Computed values

BeCd4Te5 [I-4]
functional: DD-PBE0
calculated direct gap E<sub>g</sub>,dir: 1.818 eV

C<sub>18</sub>H<sub>8</sub>N<sub>4</sub>O<sub>2</sub> [C2/m, no. 12], at a pressure of 2 GPa
functional: SG4
reciprocal of the direction-averaged inverse hole effective mass: 1.708 m₀

hexagonal Al<sub>4</sub>SiC<sub>4</sub>, (0001)-plane biaxial strain: -2%
functional: r2SCAN
average electron effective mass: 0.33 m₀

CaAg<sub>2</sub>GeS<sub>2</sub>Se<sub>2</sub> [Fmm2, no. 42]
functional: HSE06
mass density: 4.441 g/cc
average nearest-neighbor distance: 2.407 angstrom
unit-cell parameter a: 8.691 angstrom
b lattice parameter: 8.806 angstrom
c-axis lattice parameter: 10.76 angstrom
avg. NN distance at the Ca site (4 neighbors): 2.844 angstrom

Mn<sub>2</sub>LaBaS<sub>5</sub> [P4/mmm, no. 123], (001)-plane biaxial strain: +1.5%
functional: MACE-MPA-0 (machine-learned potential)
V/N: 23.5 Å3/atom

ZrGeSi<sub>2</sub>O<sub>8</sub> [Pm, no. 6]
functional: GW (G₀W₀@r2SCAN)
calculated direct gap E<sub>g</sub>,dir: 3.645 eV

Ta2In [I4/mmm]
functional: PET-OMat-S (machine-learned potential)
V/N: 19.3 Å3/atom

C<sub>7</sub>H<sub>16</sub>F<sub>3</sub>NO<sub>3</sub>S [P-1, no. 2], at a pressure of 1 GPa
functional: HSE06+D3
unit-cell parameter a: 7.518 angstrom
b lattice parameter: 8.360 angstrom
c-axis lattice parameter: 8.613 angstrom
mass density: 1.543 g/cc
average nearest-neighbor distance: 1.160 angstrom
min. S–1NN distance: 1.427 angstrom
measured: C7H16F3NO3S (P-1): a = 7.907, b = 8.817, c = 8.921 Å (single crystal, 173 K, single-crystal X-ray diffraction, on the paper's own axes)

In<sub>2</sub>Cu<sub>2</sub>Mg<sub>3</sub> [R-3m, no. 166]
functional: r2SCAN
V/N: 19.0 Å3/atom

CsTaF6 [R-3m]
functional: PBEsol
remark: doubtful
average electron effective mass: 6.79 m₀

Sn<sub>7</sub>Co<sub>2</sub>Ca [I4/mmm, no. 139]
functional: MACE-MPA-0 (machine-learned potential)
G<sub>Hill</sub>: 25.48 GPa
Young's modulus (Voigt–Reuss–Hill average): 67.76 GPa
C<sub>11</sub>: 102.5 GPa
C<sub>12</sub>: 55.92 GPa
C<sub>13</sub>: 42.39 GPa
C<sub>33</sub>: 110.2 GPa

Ga<sub>2</sub>Sc<sub>3</sub>N<sub>5</sub> [I-4m2, no. 119], (001)-plane biaxial strain: -1.2%
functional: HSE06
calculated direct gap E<sub>g</sub>,dir: 3.108 eV

CaBr2 [R-3m]
functional: MS1
average electron effective mass: 0.85 m₀

LiAl2 [Fm-3m]
functional: LDA
compression modulus: 50 GPa

Ga<sub>3</sub>Np [P4/mmm, no. 123], uniaxial [110] strain of +0.75%
functional: HSEsol
remark: not the ground state
magnetization M: 0.00 μ_B/atom

Na<sub>3</sub>TeF [Pm-3m, no. 221]
functional: PBEsol+D3(BJ)
reciprocal of the direction-averaged inverse hole effective mass: 0.752 m₀

Sn2Ge2SSeTe2 [R3m]
functional: PET-OMat-S (machine-learned potential)
G<sub>Hill</sub>: 15.74 GPa
Young's modulus (Voigt–Reuss–Hill average): 39.93 GPa
C<sub>11</sub>: 66.82 GPa
C<sub>12</sub>: 19.26 GPa
C<sub>13</sub>: 20.76 GPa
C<sub>33</sub>: 27.63 GPa

Mo<sub>2</sub>ZrSi<sub>3</sub>C<sub>6</sub> [P3m1, no. 156]
functional: r2SCAN
V/N: 12.1 Å3/atom

SnCd2STeSe [No. 63]
functional: mTASK
DOS near E<sub>F</sub> (about ±0.4 eV): 0.137 states/eV per atom

Mo<sub>6</sub>Nb [Fmmm, no. 69]
functional: PET-OMAD-S (machine-learned potential)
compression modulus: 242 GPa

ReB<sub>3</sub> [R-3m, no. 166]
functional: r2SCAN
calculated band gap: 0.00 eV

cubic perovskite SrNbO3 [Pm-3m], +1% biaxial strain in the (001) plane
functional: optB88-vdW
DOS near E<sub>F</sub> (about ±0.2 eV): 0.251 states/eV per atom

AgAlS2 [P3m1], -0.5% uniaxial strain along [11-20]
functional: HSE06
mean lateral strain ε<sub>lat</sub>: 0.129 %

GaPd<sub>6</sub>Ca<sub>2</sub> [C2/m, no. 12]
functional: r2SCAN+rVV10
DOS near E<sub>F</sub> (about ±0.2 eV): 0.330 states/eV per atom